Calculated properties

[DFT-PBEsol] Ba₂CdSb₂ (space group Cmc2₁), neutral Ba interstitial, 30-atom cell, from the pure elements: formation energy = 0.84 eV
[DFT-PBEsol] Fe11Si5 (space group Pm-3m), Ga substituting for Fe (next to 8 Fe), 1 in 22: density of states within about 0.4 eV of the Fermi level = 0.703 states/eV per atom, spin polarisation near the Fermi level = 35.82 %, net spin moment of the cell = 19.08 μB, largest spin moment on one atom = 2.558 μB
[PET-OMat-S (machine-learned potential)] Hf₂AlN MAX phase (remark: without LO-TO splitting): highest zone-center phonon = 526 cm-1
[vdW-DF2] WS2 (space group Pmn21) (remark: doubtful: it includes the strain energy of another functional's geometry): formation energy = -0.69 eV/atom [measured: WS2 (P63/mmc): formation enthalpy = -259.4 kJ/mol (thermochemical tables)]
[DFT-HSE06] RbAg₃CdC₆N₆ (space group P312), neutral N-site vacancy, 34-atom cell (remark: doubtful): calculated widest gap near the Fermi level = 1.714 eV
[DFT-PBEsol] bismuth dioxide (BiO₂) (space group C2/c), (001) facet, 6.6 Å film: work function = 5.37 eV
[r²SCAN+D3(BJ)-ATM] Ba₅InAl₅ (space group P6̄m2), Ga substitutional on Al (4-fold site), 1 in 15 (remark: doubtful: the cells may differ in a second way, such as a distortion that only some of them made, so their differences needn't come from the stated change): substitution energy = -0.46 eV
[DFT-HSE06] AcGaF6 (space group R-3m), (11-20) surface, 10.7 Å film: ionization potential = 10.62 eV
[mBEEF] NiCuAl₃(112̄0) slab (space group R3m), 8.3 Å film (remark: doubtful: it includes the strain energy of another functional's geometry): surface energy = 1.40 J/m2
[DFT-r2SCAN] Sr₂Au₃Al₆(101̄0) slab (space group P6̄2m), 20.6 Å film: calculated band gap = 0.00 eV
[HSE12s] ordered MoSe₁.₅Te₀.₅, neutral Se on the Te site in a sheet, 36-atom cell: calculated widest gap near the Fermi level = 1.752 eV, calculated gap between filled and empty levels = 1.752 eV
[PET-OMat-S (machine-learned potential)] ordered MgGeP₀.₅Sb₁.₅ (space group C2): shear modulus (Hill average) = 20.36 GPa, Young's modulus (Hill average) = 52.74 GPa, highest zone-centre vibration of the computed cell = 333.5 cm⁻¹, Poisson's ratio (Hill average) = 0.295, longitudinal speed of sound in a polycrystal = 4.114 km/s, transverse speed of sound in a polycrystal = 2.218 km/s
[DFT-r2SCAN] Cs₂CrF₆(110) slab (space group Fm3̄m), 9.4 Å film (remark: doubtful: the reference from which the result counts may be unsound): surface energy = 0.07 J/m2
[DFT-PBEsol] CsLiZrF₆(112̄0) slab (space group P312), 8.2 Å film: electron affinity = 2.46 eV
[PET-MAD-S 1.6 (machine-learned potential)] InBr2 (space group Pnna), (001) surface, 15.5 Å film: surface energy = 0.06 J/m2
[DFT-r2SCAN] Mg₄Au₃Ge (space group P4/mmm), neutral Ge on the Mg site (next to 8 Au and 6 Mg), 32-atom cell, from the pure elements: formation energy = 1.76 eV
[DFT-HSE06] A15 Ta₃Au: density of states within about 0.4 eV of the Fermi level = 0.904 states/eV per atom
[DFT (LDA)] InSn₂Sb(110) slab (space group I4̄2d), 9.3 Å film: density of states within about 0.2 eV of the Fermi level = 0.242 states/eV per atom
[TM] Ca₅Ge₃ (space group I4/mcm): density of states within about 0.4 eV of the Fermi level = 0.529 states/eV per atom
[rev-vdW-DF2] TeSeO₄ (space group Pmc2₁): electron effective mass = 0.88 m_e
[r²SCAN+D3(BJ)-ATM] Cs₂CdS₂ (space group Ibam), Cl substitutional on S, 1 in 12: net spin moment of the cell = 1 μB, largest spin moment on one atom = 0.179 μB
[MACE-MPA-0 (machine-learned potential)] Pd₃PtNi₄Ge₂Ti₂ (space group I4mm): highest zone-centre vibration of the computed cell = 273.4 cm⁻¹
[RS-DDH] Al₆PAs₅ (space group P4̄m2), neutral As-site vacancy (site 1 of 3), 48-atom cell: calculated gap between filled and empty levels = 0.000 eV, largest spin moment on one atom = 0.057 μB
[PET-OMat-S (machine-learned potential)] GdOs₂Si₂ (space group I4/mmm): formation energy = -0.72 eV/atom
[DFT-HSE06] KNa2P (space group Fm-3m): volume = 23.2 Å³/atom
[r²SCAN+D3(BJ)] Sn2Ge3SiN8 (space group R3m), neutral Ge vacancy, 28-atom cell: net spin moment of the cell = 4 μB, largest spin moment on one atom = 0.556 μB
[DFT-PBEsol] Ti₄Ag₃ (space group I4/mmm): elastic constant C33 = 161.0 GPa, elastic constant C44 = 69.26 GPa, Poisson's ratio (Hill average) = 0.327, longitudinal speed of sound in a polycrystal = 5.049 km/s, transverse speed of sound in a polycrystal = 2.562 km/s, elastic Debye temperature = 335.2 K
[DFT-r2SCAN] Cu8GaGe2 (space group Immm): lattice constant a = 3.896 Å, lattice constant b = 6.302 Å, lattice constant c = 11.53 Å, density = 8.484 g/cm³, mean distance to the nearest neighbour = 2.471 Å, mean distance from Ge to its 10 nearest neighbours = 2.524 Å
[HSEsol] CuPSe (space group Pnma): calculated band gap = 0.00 eV
[DFT-PBEsol] InSnI₃ (space group C2/m) (remark: without LO-TO splitting): highest zone-center phonon = 127 cm-1
[r²SCAN+D3(BJ)-ATM] Ge₅Si₂C (space group Pm): density of states within about 0.4 eV of the Fermi level = 0.085 states/eV per atom
[DFT-r2SCAN] Zr₃AuC (space group Cmcm), neutral interstitial H, 30-atom cell: density of states within about 0.4 eV of the Fermi level = 0.576 states/eV per atom